Simulation summary

## Zr2Mo2C3Si (No. 186), ε_[0001] = -3%, uniaxial
DFT-r2SCAN results
volume: 12.7 Å³/atom

## cubic CaTiO3 (No. 221), pressurized to 3 GPa
PET-OMAD-S (machine-learned potential) results
volume: 11.1 Å³/atom
measured: CaTiO3 (Pnma) at ambient pressure: volume 11.17 Å³/atom (298 K, diffraction)

## Zr2PbO3 (No. 187)
MACE-MPA-0 (machine-learned potential) results
remark: doubtful: it relaxed to a cell whose proportions differ from the given one's by over 8%
volume: 17.2 Å³/atom

## Ta5VC4 (No. 164)
DFT-PBEsol results
volume: 12.6 Å³/atom

## Na2Nb4O11 (No. 12)
SevenNet-0+D3(BJ) (machine-learned potential) results
volume: 14.7 Å³/atom
measured: Na2Nb4O11 (C2/c): volume 12.01 Å³/atom (diffraction)

## rhombohedral RbGeI3
DFT-PBEsol results
volume: 39.4 Å³/atom
measured: RbGeI3 (Pm-3m): volume 43.07 Å³/atom (diffraction)

## GaAlN2 (P3m1), +3.6% biaxial strain in the (0001) plane
MACE-MPA-0+D3(BJ) (machine-learned potential) results
volume: 11.6 Å³/atom

## Au2AgIn (No. 187), pressurized to 0.5 GPa
DFT (LDA) results
volume: 20.4 Å³/atom

## Cu2CdSnO4 (No. 12), -1% equibiaxial strain in (001)
DFT-PBEsol results
volume: 13.7 Å³/atom

## S (No. 152)
r2SCAN+D4 results
volume: 25.2 Å³/atom
measured: S (Fddd): volume 25.76 Å³/atom (298 K, diffraction)

## PbPtAs2 (No. 160), pressurized to 4 GPa
DFT-PBEsol results
volume: 24.8 Å³/atom

## In2GaTlSb4 (Pm)
DFT-PBEsol results
volume: 33.5 Å³/atom

## Si2GeO6 (No. 21), +1% equibiaxial strain in (001)
DFT-PBE results
volume: 15.0 Å³/atom

## MgGeO2 (Cmc21), +1.5% uniaxial strain along [010]
rev-vdW-DF2 results
volume: 12.1 Å³/atom

## hcp Cd
PBE+D3(BJ) results
volume: 21.4 Å³/atom
measured: volume 21.59 Å³/atom (diffraction)

## LiNbO3 (No. 12)
DFT-PBE results
volume: 12.5 Å³/atom
measured: LiNbO3 (R3c): volume 10.62 Å³/atom (diffraction)

## tetragonal Ta5Si3, -0.5% equibiaxial strain in (110)
PET-MAD-S 1.6 (machine-learned potential) results
volume: 15.6 Å³/atom
measured: unstrained Ta5Si3 (I4/mcm): volume 15.76 Å³/atom (diffraction)

## HfSiO4 (No. 187), +1% equibiaxial strain in (10-10)
DFT-r2SCAN results
volume: 23.1 Å³/atom
measured: unstrained HfSiO4 (I41/amd): volume 10.73 Å³/atom (diffraction)

## CaF2-type CoSi2, pressurized to 5 GPa
PET-OMat-S (machine-learned potential) results
volume: 12.5 Å³/atom
measured: CoSi2 (Fm-3m) at ambient pressure: volume 12.87 Å³/atom (diffraction)

## ordered Mg0.5Zn0.5O (No. 166), -1% equibiaxial strain in (0001)
PET-OMat-S (machine-learned potential) results
volume: 9.8 Å³/atom

## ordered InSe0.5S0.5 (No. 160), +1.5% equibiaxial strain in (0001)
optB88-vdW results
volume: 29.9 Å³/atom

## Td-WTe2
PBE+D3(BJ) results
volume: 24.7 Å³/atom

## InAlO3 (No. 194)
DFT-r2SCAN results
volume: 10.9 Å³/atom

## PbSrZr2O6 (No. 38)
DFT (LDA) results
volume: 14.0 Å³/atom

## Cd2HgTe3 (C222), +1% biaxial strain in the (001) plane
DFT-PBE results
volume: 36.7 Å³/atom

## HfMoWTiO8 (Pmmm), -2% biaxial strain in the (100) plane
DFT-PBE results
volume: 11.6 Å³/atom

## antiperovskite Ca3SnO (Pm-3m)
DFT (LDA) results
volume: 21.0 Å³/atom
measured: volume 22.59 Å³/atom (diffraction)

## ZrTi6N7 (R-3m), at 20 GPa
DFT-PBE results
volume: 9.3 Å³/atom

## RuPBr (No. 187), pressurized to 1.5 GPa
rVV10 results
volume: 20.5 Å³/atom

## K2VSbO6 (No. 225), pressurized to 9 GPa
CHGNet 0.3.0 (machine-learned potential) results
volume: 11.7 Å³/atom

## Ba2AsSbS6 (Fm-3m)
DFT (LDA) results
volume: 23.4 Å³/atom

## InBGaAl2P5 (No. 160)
DFT-PBEsol results
volume: 19.5 Å³/atom